Computed values

When Sr2BiCl in R-3m is calculated with HSE06, the calculated least direct gap is 1.15 eV. We ran HSE06 on Ba<sub>2</sub>SbI in #166 and found that its calculated least direct gap is 1.60 eV. When potassium bismuth fluoride (K<sub>3</sub>BiF<sub>6</sub>) in #225 is calculated with HSE06, the calculated least direct gap is 6.00 eV. We ran HSE06 on K4ZnAs2 in R-3m and found that its calculated least direct gap is 1.49 eV. When Na<sub>2</sub>ZnC<sub>2</sub>O<sub>6</sub> in #166 is calculated with HSE06, the calculated least direct gap is 4.69 eV. When potassium thallium oxide (KTlO<sub>2</sub>) in #166 is calculated with HSE06, the calculated least direct gap is 2.22 eV, the density is 7.32 g/cm³ and the energy above competing phases is -102 meV/atom. In experiments on Cu2MgSnS4 (I-42m), the band gap is 1.6 eV. When Cu<sub>2</sub>MgSnS<sub>4</sub> (copper magnesium tin sulfide) in #31 is calculated with HSE06, the calculated least direct gap is 1.54 eV. When barium bismuth iodide (Ba<sub>2</sub>BiI) in #166 is calculated with HSE06, the calculated least direct gap is 1.47 eV. In experiments on Ba2YNbO6 (Fm-3m), the band gap is 3.8 eV (powder, diffuse reflectance). When Ba2YNbO6 in I4/m is calculated with HSE06, the calculated least direct gap is 4.61 eV and the calculated band gap with spin-orbit coupling is 4.59 eV. We ran HSE06 on potassium lutetium oxide (KLuO<sub>2</sub>) in #166 and found that its calculated least direct gap is 5.38 eV and its density is 6.65 g/cm³. When calcium yttrium niobium oxide (Ca<sub>2</sub>YNbO<sub>6</sub>) in #14 is calculated with HSE06, the calculated least direct gap is 5.11 eV and the calculated band gap with spin-orbit coupling is 5.03 eV. When Na2CO3 (C2/m) is measured, the density is 2.5 g/cm³ (298 K). We ran HSE06 on Na<sub>2</sub>CO<sub>3</sub> (sodium carbonate) in #194 and found that its calculated least direct gap is 4.99 eV, its density is 2.38 g/cm³ and its energy above competing phases is 20 meV/atom. When yttrium silver cadmium phosphide (YAgCdP<sub>2</sub>) in #156 is calculated with BEEF-vdW, the calculated least direct gap is 0.72 eV. Experimentally, HfNCl (R-3m) has a smallest direct gap of 4.0 eV (powder, optical spectroscopy). We ran HSE06 on HfNCl (hafnium nitride chloride) in #166 and found that its calculated least direct gap is 3.63 eV. In the lab, LiGaO2 (Pna21) shows a band gap of 5.2 eV. In the lab, LiGaO2 (orthorhombic, class 2mm, Pna21) shows a density of 4.19 g/cm³. When α-LiGaO2 in R-3m is calculated with HSE06, the calculated least direct gap is 6.15 eV, the density is 5.13 g/cm³ and the energy above competing phases is 62 meV/atom. We ran HSE06 on ordered Hg<sub>0.75</sub>Zn<sub>0.25</sub>Te in #215 and found that its calculated least direct gap is 0.49 eV. When NaSbS2 (alloy, Fm-3m) is measured, the smallest direct gap is 2.0 eV (film, optical absorption). When NaSbS<sub>2</sub> (sodium antimony disulfide) in #166 is calculated with HSE06, the calculated least direct gap is 1.74 eV. Measurements on Cs2ZrO3 (Cmcm) find a density of 5.2 g/cm³ (orthorhombic, theoretical (X-ray) density). When Cs<sub>2</sub>ZrO<sub>3</sub> (cesium zirconate) in #63 is calculated with HSE06, the calculated least direct gap is 5.41 eV, the calculated band gap with spin-orbit coupling is 5.40 eV, the density is 5.13 g/cm³ and the energy above competing phases is -57 meV/atom. We ran r2SCAN+rVV10 on barium tantalum nitride (Ba<sub>2</sub>TaN<sub>3</sub>) in #15 and found that its calculated least direct gap is 2.34 eV. We ran HSE06 on trirutile-type lithium hexafluorotitanate and found that its calculated least direct gap is 6.79 eV. We ran HSE06 on K<sub>2</sub>Mg(CO<sub>3</sub>)<sub>2</sub> (potassium magnesium carbonate) in #166 and found that its calculated least direct gap is 6.18 eV. We ran HSE06 on thallium cadmium tin telluride (Tl<sub>2</sub>CdSnTe<sub>4</sub>) in #121 and found that its calculated least direct gap is 0.91 eV. We ran HSE06 on intermetallic OsBi<sub>2</sub> in #58 and found that its calculated least direct gap is 1.09 eV and its density is 14.22 g/cm³. When trirutile lithium hexafluorogermanate is calculated with HSE06, the calculated least direct gap is 8.86 eV. We ran HSE06 on scheelite-type zirconium germanate and found that its calculated least direct gap is 5.93 eV. We ran HSE06 on Li<sub>2</sub>PbO<sub>3</sub> (lithium metaplumbate) in #15 and found that its calculated least direct gap is 2.59 eV, its calculated band gap with spin-orbit coupling is 2.39 eV, its density is 7.01 g/cm³ and its energy above competing phases is -18 meV/atom.